- S in P3_121, No. 152, substitutional bromine impurity (Br_S), (0001)-oriented, in-plane biaxial strain of +1.5%, 1 of 24 sites doped: r2SCAN meta-GGA theoretical maximum bandgap in the neighbourhood of the Fermi energy 0.863 eV, theoretical energy gap between occupied and unoccupied states 0.736 eV [experiment: undoped S (orthorhombic, Fddd): band gap = 2.6 eV]
- SiC in C2/m, neutral Si vacancy (4-fold site), 48-atom cell: DFT (PBEsol) theoretical energy gap between occupied and unoccupied states 0.023 eV
- BiSnCu2 in P-6m2, No. 187: SCAN (remark: doubtful) DOS within ~0.4 eV of E_F 0.375 states/eV per atom
- ZnO (10-10), 11.4 Å thin film: DFT (PBEsol) ionization potential (IP) 5.82 eV [experiment: ionisation energy = 8 eV ((10-10) face)]
- GaAs, (110)-oriented slab, roughly 10 angstroms thick: DFT (PBEsol) electron affinity 4.26 eV
- wurtz-stannite MnCu2SiS4: DFT (PBE) maximum local spin moment 4.177 μ_B [experiment: ordered moment = 4.1 μB (for Mn, 2 K, neutron powder diffraction)]
- C15 V2Zr in Fd-3m, No. 227, ruthenium incorporated on the vanadium sublattice (Ru_V), substituted fraction x = 1/16: DFT (PBEsol) unit cell dimension a 7.263 Å, average distance from the impurity site to the 6 nearest atoms 2.560 Å, volume change per atom 0.219 %
- AlInMgO4 (11-20) in R3m, No. 160, 4.9 Å thin film: DFT (PBEsol) surface energy 1.35 J/m^2
- InAlO3 in C2/m, (100) surface, 18.9 Å film: DFT (PBEsol) electron affinity 4.14 eV
- ordered Ba0.25Sr0.25Ca0.5TiO3 in I4/mmm, No. 139: r2SCAN meta-GGA highest Γ-point phonon frequency of the simulation cell 853.9 cm⁻¹
- ordered Mg0.5Cd0.25Zn0.25O in P4/mmm, No. 123: DFT (PBEsol) cell volume per atom 10.6 Å^3/atom
- V3WNb2C3 in R3, No. 146: vdW-DF-cx ΔH_mix relative to NbVC (P3m1) and WVC (P3m1) -11.20 meV per atom
- TlScS2 (11-20) in P6_3/mmc, No. 194, 9.5 Å thin film: DFT-LDA electron affinity 3.18 eV
- ordered W0.5Mo0.5, (001)-oriented slab, film thickness ~13 Å, {110}-oriented with respect to the parent cubic axes, Re in place of the outermost Mo: PBEsol+SOC work function 4.96 eV
- CdZn4Se5 in I-4m2, (100) surface, 8.0 Å film: DFT-LDA theoretical minimum direct band gap 1.609 eV [experiment: Cd0.2Zn0.8Se (alloy, zincblende, F-43m): band gap = 2.37 eV (film, 300 K, spectroscopic ellipsometry)]
- ordered Sn0.5Ge0.5Se2 in C2/m, No. 12, atomically thin sheet, 1-layer slab: PBE+D3(BJ) electron affinity 5.48 eV